Calculated properties

BaPbSn2O6 [No. 38] by PET-OMat-S (machine-learned potential) => atomic volume 14.6 Å3/atom
CaNaAuGeS4 [C2], -4.5% biaxial strain in the (010) plane by MACE-MPA-0 (machine-learned potential) => atomic volume 23.1 Å3/atom
Hf2Zr2NbN5 [R-3m] by r2SCAN+SOC => atomic volume 11.6 Å3/atom
VFeIrNi [No. 47] by GGA-PBEsol (remark: doubtful) => atomic volume 11.9 Å3/atom
ordered GeSe0.5Te0.5 [No. 123] by PET-OMat-S (machine-learned potential) => atomic volume 25.0 Å3/atom
Ti10FeCo [No. 139] by GGA-PBEsol => atomic volume 15.2 Å3/atom
CaLaPd2Pb2 [No. 164] by GGA-PBEsol => atomic volume 23.4 Å3/atom
distorted-rutile niobium(IV) oxide [No. 88] by r²SCAN => atomic volume 11.8 Å3/atom; vs measured: volume = 11.72 Å³/atom (diffraction)
CoIr3 [No. 221] by r²SCAN => atomic volume 13.3 Å3/atom
CaNi2AlIn [I-4m2] by r²SCAN => atomic volume 18.2 Å3/atom
MnFe11Ir4 [No. 221], -0.8% biaxial strain in the (001) plane by r²SCAN => atomic volume 12.8 Å3/atom
WV3S4Te4 [No. 187] by rev-vdW-DF2 => atomic volume 20.7 Å3/atom
Co3Ni [No. 187] by r2SCAN-L => atomic volume 10.7 Å3/atom
C4H21NO6 [No. 11], at 2 GPa by optB88-vdW => atomic volume 6.9 Å3/atom; vs measured: C4H21NO6 (P21/m) at ambient pressure: volume = 8.44 Å³/atom (190 K, diffraction)
BaAg2SiO3Se [No. 35], -2% biaxial strain in the (100) plane by r²SCAN => atomic volume 17.5 Å3/atom
CuBiTe3 [No. 36] by r²SCAN => atomic volume 32.4 Å3/atom
CsLiGeF6 [No. 149] by GGA-PBEsol => atomic volume 16.7 Å3/atom
YTi2N3 [No. 139], -1% biaxial strain in the (001) plane by TM => atomic volume 11.1 Å3/atom
Sr3MoO6 [P21/c], -1% biaxial strain in the (100) plane by r²SCAN => atomic volume 14.7 Å3/atom
Tl2VSCl5 [No. 107], +3% biaxial strain in the (001) plane by r²SCAN => atomic volume 25.9 Å3/atom
cubic perovskite caesium cadmium fluoride by PBEsol+D3(BJ) => atomic volume 17.3 Å3/atom
Cs2KGaF6 [No. 225], +3% uniaxial strain along [001] by HSE => atomic volume 18.9 Å3/atom
Ti8C2N3 [No. 12], -0.75% biaxial strain in the (001) plane by r²SCAN => atomic volume 11.8 Å3/atom
Ir3Co4 [No. 71] by SevenNet-0 (machine-learned potential) => atomic volume 12.4 Å3/atom